Crystal, Symmetry, System, measured, Theory, Remark, Result
Cd4Zn2S3Te3, Cm, -0.5% biaxial strain in the (001) plane, -, DFT (r2SCAN), -, calculated minimum vertical band gap 0.549 eV
Ba3Sc4O9, R-3, -, -, hybrid DFT (HSE06), -, calculated minimum vertical band gap 5.387 eV
Pb3CdSnTe5, #160, +0.8% biaxial strain in the (0001) plane, -, DFT (LDA), -, calculated minimum vertical band gap 0.585 eV
C6H6O7, #19, at 1 GPa, -, GW (G0W0 from r²SCAN), -, calculated minimum vertical band gap 7.981 eV
thoreaulite (Ta2SnO6), -, -1.5% biaxial strain in the (010) plane, -, hybrid DFT (HSE06), -, calculated minimum vertical band gap 3.060 eV; mh* (harmonic average over directions) 1.044 m₀; E_strain 3.953 meV atom⁻¹; mean in-plane stress σ∥ (positive = tensile) -3.281 GPa
BaBi2Al2O7, #155, -2% uniaxial strain along [0001], -, M06-2X, -, calculated minimum vertical band gap 7.536 eV
GeSb4STe6, #164, -, -, MN12-SX, doubtful, calculated minimum vertical band gap 0.534 eV
In4GaB2P7, Imm2, +1% biaxial strain in the (010) plane, -, hybrid DFT (HSE06), -, calculated minimum vertical band gap 1.037 eV; median energy of optical transitions 4.990 eV
C4H11NO2Se, Pmn21, on the lattice of C4H11NO2S, -, r²SCAN+rVV10, -, calculated minimum vertical band gap 4.702 eV
ordered Na0.25Li0.75AuBr2, #166, -1.2% biaxial strain in the (0001) plane, -, r²SCANh, -, calculated minimum vertical band gap 3.870 eV
PtS (platinum(II) sulfide), #84, -, "PtS (P42/mmc): optical gap = 0.8 eV (300 K, direct)", sX-LDA, -, calculated minimum vertical band gap 1.295 eV
naphthalene (C10H8), -, at 0.5 GPa, C10H8 (P21/c) at ambient pressure: band gap = 5.0 eV (lower end of the quoted range of measured gaps), r²SCAN+D3(BJ), -, calculated minimum vertical band gap 3.280 eV